DFT results

Calculations on orthorhombic CuAuBa2 [Amm2, #38] with PBEsol yield a Poisson's ratio from the Hill-averaged bulk and shear moduli of 0.298, a longitudinal wave speed cL in a polycrystal of 2.473 km s⁻¹, a transverse elastic wave velocity in the polycrystal of 1.327 km s⁻¹ and a θD from elastic constants of 139.9 K.

Calculations on Gd3CuAg2O6 [C2/m] with r2SCAN yield a Poisson's ratio from the Hill-averaged bulk and shear moduli of 0.383, a longitudinal wave speed cL in a polycrystal of 4.694 km s⁻¹, a transverse elastic wave velocity in the polycrystal of 2.042 km s⁻¹ and a θD from elastic constants of 267.9 K.

Calculations on cubic RbPN2 [Fd-3m, #227] with GAM yield a Poisson's ratio from the Hill-averaged bulk and shear moduli of 0.223, a longitudinal wave speed cL in a polycrystal of 8.633 km s⁻¹, a transverse elastic wave velocity in the polycrystal of 5.152 km s⁻¹ and a θD from elastic constants of 717.2 K.

Calculations on Mg3NSb [Pm-3m] with PET-OMAD-S (machine-learned potential) yield a Poisson's ratio from the Hill-averaged bulk and shear moduli of 0.220, a longitudinal wave speed cL in a polycrystal of 6.141 km s⁻¹, a transverse elastic wave velocity in the polycrystal of 3.678 km s⁻¹ and a θD from elastic constants of 477.6 K.

Calculations on orthorhombic RuV2Ti [Immm, #71] with PBEsol yield a Poisson's ratio from the Hill-averaged bulk and shear moduli of 0.297, a longitudinal wave speed cL in a polycrystal of 6.740 km s⁻¹, a transverse elastic wave velocity in the polycrystal of 3.623 km s⁻¹ and a θD from elastic constants of 504.4 K.

With PBEsol, we obtain for cubic AlTi7N2 [Fm-3m, #225] a Poisson's ratio from the Hill-averaged bulk and shear moduli of 0.295, a longitudinal wave speed cL in a polycrystal of 7.797 km s⁻¹, a transverse elastic wave velocity in the polycrystal of 4.205 km s⁻¹ and a θD from elastic constants of 581.8 K.

With PBEsol, we obtain for cubic double perovskite TaAlSr2O6 a Poisson's ratio from the Hill-averaged bulk and shear moduli of 0.242, a longitudinal wave speed cL in a polycrystal of 7.059 km s⁻¹, a transverse elastic wave velocity in the polycrystal of 4.120 km s⁻¹ and a θD from elastic constants of 598.6 K.

Calculations on hexagonal close-packed Sr with PBEsol (remark: doubtful) yield a Poisson's ratio from the Hill-averaged bulk and shear moduli of 0.263, a transverse elastic wave velocity in the polycrystal of 1.558 km s⁻¹ and a θD from elastic constants of 137.8 K. Experimentally, Sr (Fm-3m) has a transverse speed of sound of 1.45 km/s. Experimentally, Sr (fcc, Fm-3m) has a Poisson's ratio of 0.28 (polycrystal, derived from measured elastic moduli). Experimentally, Sr (phase not stated) has a Debye temperature of 147 K (limit as T approaches 0 K).

Calculations on Ba2LaBiO6 [Fm-3m] with PBEsol yield a Poisson's ratio from the Hill-averaged bulk and shear moduli of 0.367, a longitudinal wave speed cL in a polycrystal of 4.811 km s⁻¹, a transverse elastic wave velocity in the polycrystal of 2.207 km s⁻¹ and a θD from elastic constants of 287.8 K.

With PBEsol, we obtain for orthorhombic NiNb [Cmcm, #63] a Poisson's ratio from the Hill-averaged bulk and shear moduli of 0.417, a longitudinal wave speed cL in a polycrystal of 5.320 km s⁻¹, a transverse elastic wave velocity in the polycrystal of 2.009 km s⁻¹ and a θD from elastic constants of 281.6 K.

Calculations on cubic MgBa3O [Pm-3m, #221] with PBEsol yield a Poisson's ratio from the Hill-averaged bulk and shear moduli of 0.310, a longitudinal wave speed cL in a polycrystal of 3.217 km s⁻¹, a transverse elastic wave velocity in the polycrystal of 1.689 km s⁻¹ and a θD from elastic constants of 175.0 K.

Calculations on Ba2ScSnO6 [Fm-3m] with PBEsol yield a Poisson's ratio from the Hill-averaged bulk and shear moduli of 0.281, a longitudinal wave speed cL in a polycrystal of 6.125 km s⁻¹, a transverse elastic wave velocity in the polycrystal of 3.381 km s⁻¹ and a θD from elastic constants of 463.1 K.

With PBEsol, we obtain for Sr2PdCuAs2 [P-6m2] a Poisson's ratio from the Hill-averaged bulk and shear moduli of 0.276, a longitudinal wave speed cL in a polycrystal of 4.379 km s⁻¹, a transverse elastic wave velocity in the polycrystal of 2.437 km s⁻¹ and a θD from elastic constants of 286.6 K.

Calculations on MnZn3Se4 [P-43m] with MACE-MPA-0 (machine-learned potential) yield a Poisson's ratio from the Hill-averaged bulk and shear moduli of 0.239, a longitudinal wave speed cL in a polycrystal of 3.240 km s⁻¹, a transverse elastic wave velocity in the polycrystal of 1.898 km s⁻¹ and a θD from elastic constants of 213.7 K.

With PBEsol, we obtain for cubic RuNbP [F-43m, #216] a Poisson's ratio from the Hill-averaged bulk and shear moduli of 0.347, a longitudinal wave speed cL in a polycrystal of 6.398 km s⁻¹, a transverse elastic wave velocity in the polycrystal of 3.096 km s⁻¹ and a θD from elastic constants of 410.0 K.

Calculations on orthorhombic AgMg2Eu [Cmcm, #63] with PBEsol yield a Poisson's ratio from the Hill-averaged bulk and shear moduli of 0.273, a longitudinal wave speed cL in a polycrystal of 3.652 km s⁻¹, a transverse elastic wave velocity in the polycrystal of 2.041 km s⁻¹ and a θD from elastic constants of 233.0 K.